- orthorhombic BaCu2Se2, +1.5% isotropic strain within the (001) plane: GW (G0W0 from r²SCAN) calculated VBM–CBM gap 1.17 eV; vs lab value: unstrained BaCu2Se2 (Pnma): band gap = 1.63 eV (diffuse reflectance)
- tetragonal Co5PtNi2 in I4/mmm, #139: DFT-r2SCAN volume 11.4 Å³/atom
- MnPt6In in P4/mmm, +5.4% shear strain between [110] and [001]: DFT-r2SCAN reflectivity at 589 nm 60.55 %, index of refraction n for 589 nm light 3.415, extinction coefficient k at 589 nm 3.890, index of refraction n for 193 nm light 1.620, extinction coefficient k at 193 nm 1.761
- Ba2Lu2O5 in P4/mmm: WC CBM effective mass 0.68 m₀